Simulation summary

Ni3In5Al (P3m1) by MACE-MPA-0 (machine-learned potential) -> volume 19 Å3/atom
BaSrZr2O6 (P4/mmm) by PET-OMat-S (machine-learned potential) -> volume 15 Å3/atom
CuPt-ordered In0.5Ga0.5Sb by DFT (LDA) -> volume 31 Å3/atom
Zn4Sn2SiGeO12 (R3) by rigid-ion Morse (force field) -> volume 10 Å3/atom
TiTaCu2 (Fm-3m) by EAM (force field) -> volume 14 Å3/atom
PbSi5C5Sn (P3m1) by rev-vdW-DF2 -> volume 14 Å3/atom
SnSSe (I212121) by DFT-PBE -> volume 33 Å3/atom
NaCoO2 (Pmmn), +2% uniaxial strain along [001] by MACE-MPA-0+D3(BJ) (machine-learned potential) -> volume 10 Å3/atom
Pb2SnTiO6 (P4/mmm) by DFT-PBE -> volume 13 Å3/atom
cotunnite-type CaH2 (Pnma) by CHGNet 0.3.0 (machine-learned potential) -> volume 12 Å3/atom; vs observed: volume 11.98 Å³/atom (diffraction)
NaLiTa2S6 (R32) by DFT-PBEsol -> volume 20 Å3/atom
ordered Hf0.6Zr0.4N (R-3m), +3% uniaxial strain along [010] by DFT-PBE -> volume 12 Å3/atom